Simulation summary

[r²SCAN] IrCuZn2 (P4/mmm): shear modulus = 74.4 GPa, Young's modulus = 197 GPa, Poisson ratio = 0.32, density = 12.3 g/cm³, hydrostatic bulk modulus = 184 GPa, universal anisotropy index = 0.99
[r²SCAN] Ba3SrPa2O9 (C2): shear modulus = 43.8 GPa, Young's modulus = 115 GPa, Poisson ratio = 0.31, density = 6.95 g/cm³, hydrostatic bulk modulus = 101 GPa, universal anisotropy index = 0.09
[r²SCAN+U+rVV10] K2WCl4F2 (C2/m): hole mass (at 4° from the normal to the bc plane) = 4.4 m_e, hole mass (along b) = 11 m_e, hole mass (at 4° from c) = 38 m_e
[r²SCAN] NaC2N3 (P21/c): mean Bader charge (Na) = 0.89 e, mean Bader charge (C) = 1.67 e, mean Bader charge (N) = -1.41 e
[r²SCAN] cubic Cu3B7O13Br boracite: volume = 9 Å³/atom; vs experiment: volume = 8.90 Å³/atom (diffraction)
[r²SCAN] Y3IrGa3Ge2 (P-62m): elastic constant (C11) = 156 GPa, elastic constant (C12) = 59.9 GPa, elastic constant (C13) = 65.5 GPa, elastic constant (C33) = 209 GPa, elastic constant (C44) = 88.7 GPa
[r²SCAN] CaPdCuSi2 (I-4m2): states at the Fermi level per eV per atom of its element (Ca 3d) = 0.38, states at the Fermi level per eV per atom of its element (Pd 4d) = 0.31, states at the Fermi level per eV per atom of its element (Cu 3d) = 0.16, states at the Fermi level per eV per atom of its element (Si 3p) = 0.46
[r²SCAN] LaIrF7 (P21/c): elastic constant (C46) = -19.8 GPa
[r²SCAN+rVV10] C10H10CaO8S2 (P-1): mean Bader basin volume (Ca) = 11.9 Å³, mean Bader basin volume (H) = 4.4 Å³, mean Bader basin volume (C) = 11.3 Å³, mean Bader basin volume (O) = 18.1 Å³, mean Bader basin volume (S) = 5.2 Å³
[HSE06] MnSnSb (Fmmm): calculated band gap = 0.0 eV
[r²SCAN] CuIr2Te4 (Fd-3m) (remark: metallic, and in good metals electrons carry most of the heat): bulk over shear modulus = 2.92, longitudinal sound speed = 3.67 km/s, transverse sound speed = 1.78 km/s, mean sound speed = 2.00 km/s, Debye temperature = 206 K, minimum lattice thermal conductivity = 0.48 W/(m K)
[r²SCAN] WIr5Ga4 (P4/mmm): unscreened plasma energy of free electrons = 5.44 eV, least unscreened plasma energy over polarisations = 5.13 eV, lowest plasmon = 22.75 eV, plasmonic quality −ε1/ε2 at 633 nm = 0.08, sunlight absorbed by an opaque piece = 40 %, daylight through a 10 nm film = 29 %
[r²SCAN] Sc2Cr4Ni3C3 (C2/c): nearest neighbours (Cr–C) = 1.93 Å, nearest neighbours (Sc–C) = 2.30 Å, nearest neighbours (Cr–Ni) = 2.52 Å
[r²SCAN] Sc2WRu5Si2 (P4/mbm): mean Bader basin volume (Sc) = 10.3 Å³, mean Bader basin volume (W) = 14.8 Å³, mean Bader basin volume (Ru) = 18.9 Å³, mean Bader basin volume (Si) = 10.3 Å³
[r²SCAN+rVV10] K2NaIBr6 (P-1): electron density of states mass = 4.4 m_e, effective density of conduction states at 300 K = 2.3e+20 per cm³, distance to the next conduction band = 0.07 eV, hole mass = 6.0 m_e, hole density of states mass = 11 m_e, effective density of valence states at 300 K = 8.8e+20 per cm³
[r²SCAN] HfNb5Mo6 (Immm): resistivity times mean free path along worst axis = 8.56 ×10⁻¹⁶ Ω m²
[HSE06] Cs3H2Br (P-3m1): calculated band gap = 3.7 eV
[r²SCAN] Sc8ZrN6 (R-3): volume = 14 Å³/atom
[r²SCAN] Sr2Mg12Al7 (P-3): volume = 22 Å³/atom
[r²SCAN] La4AgAu3 (Pmm2): colour CIELAB (L*) = 81, colour CIELAB (a*) = 2, colour CIELAB (b*) = 16, colour CIELAB (C*) = 16
[r²SCAN+rVV10 shifted to the HSE06 gap] C13H8BrClFNO (P-1): refractive index at long wavelengths = 1.93, electronic permittivity = 3.73, refractive index at 589 nm = 2.08, birefringence at long wavelengths = 0.700, birefringence at 589 nm = 0.949, onset of direct absorption at 1 per μm = 3.04 eV
[r²SCAN+rVV10] K3Sc3NpS8 (R-3m): electron mass (in the ab plane) = 2.4 m_e
[r²SCAN+U] NiAu2GaO6 (C2/c): gap slope with pressure = 27.9 meV/GPa, calculated gap slope with log volume = -4.03 eV, calculated least direct gap slope with log volume = -4.01 eV, log moment slope with log volume = 1.32, hydrostatic bulk modulus = 144 GPa
[r²SCAN+U] Cr2Ti4O11 (P-1): bulk modulus = 202 GPa